DFT results

compound  symmetry  experiment  method  atomic volume [Å^3/atom]
Sr3Co2O5I2  C2/m, no. 12  -  DFT-r2SCAN  19
BaPt  Fm-3m  BaPt (P63/mmc): volume 30.01 Å³/atom (293 K, diffraction)  HSEsol  31
HfNiBi  Pmma, no. 51  -  DFT-r2SCAN  22
BaLaMgRuO6  Pc, no. 7  -  DFT-r2SCAN  13
SrAuAl3  I4mm  -  DFT-r2SCAN  21
Na2AuAs  F-43m  -  DFT-r2SCAN  19
Li2SrGeO4  Ama2  -  DFT-HSE06  12
ZnS2O7  C2/c, no. 15  -  DFT-r2SCAN  13